Ba2GdInTe5 (Cmc21): calculated and measured properties

### Volume
| source | value | notes |
|---|---|---|
| GGA-PBE | 37.54 Å³/atom | calculated |
| revPBE | 39.08 Å³/atom | calculated |
| BLYP | 40.76 Å³/atom | calculated |
| GGA-PBEsol | 35.08 Å³/atom | calculated |
| optB88-vdW | 36.78 Å³/atom | calculated |
| DFT-LDA | 33.87 Å³/atom | calculated |
| PBE+D3 | 35.41 Å³/atom | calculated |
| r²SCAN | 37.39 Å³/atom | calculated |
| revPBE+D3 | 34.96 Å³/atom | calculated |
| r2SCAN+D3 | 36.47 Å³/atom | calculated |
| r2SCAN+D4 | 36.8 Å³/atom | calculated |
| HSE | 37.17 Å³/atom | calculated |
| r2SCANh | 37.37 Å³/atom | calculated |
| PBE0 | 37.16 Å³/atom | calculated |
| expt. | 35.32 Å³/atom | 153 K, diffraction |